Formula	Symmetry	Case	Functional	Volume [Å³ per atom]	experiment
Ta₃Sn	Pm3̄m	-	PBEsol	18	Ta3Sn (Pm-3n): volume = 18.36 Å³/atom (diffraction)
LiInPCl	P-6m2	-	PET-MAD-S 1.6 (machine-learned potential)	26	-
Pr3CdC	Pm-3m	-	PBE	26	-
HfWVC₃	P3m1	-	PET-OMat-S (machine-learned potential)	11	-
AlCu	Pm3̄m	at 2 GPa	PBE	13	AlCu (C2/m) at ambient pressure: volume = 14.03 Å³/atom (diffraction)
Cs₂AgSbCl₆	P4/mmm	at 6 GPa	PET-OMat-S (machine-learned potential)	27	Cs2AgSbCl6 (Fm-3m) at ambient pressure: volume = 30.32 Å³/atom (213 K, diffraction)
Bi₄Te₂Se	R3̄m	+1.6% uniaxial strain along [1-100]	GFN1-xTB (tight binding)	30	-
ZrNb₃WC₅	R3m	-	PBEsol	11	-
cubic CsGeBr₃	-	-	PET-OMat-S (machine-learned potential)	35	-
ordered Sn₀.₁₂₅Si₀.₈₇₅C	P3m1	-2% uniaxial strain along [0001]	PBE+D3	11	-
NaIO₂F₂	Cmcm	+1.2% biaxial strain in the (010) plane	PET-MAD-S 1.6 (machine-learned potential)	16	unstrained NaIO2F2 (Cmcm): volume = 15.43 Å³/atom (293 K, diffraction)
Ta₄OsFe₂Ir	R3̄m	-3.6% uniaxial strain along [0001]	r2SCAN	15	-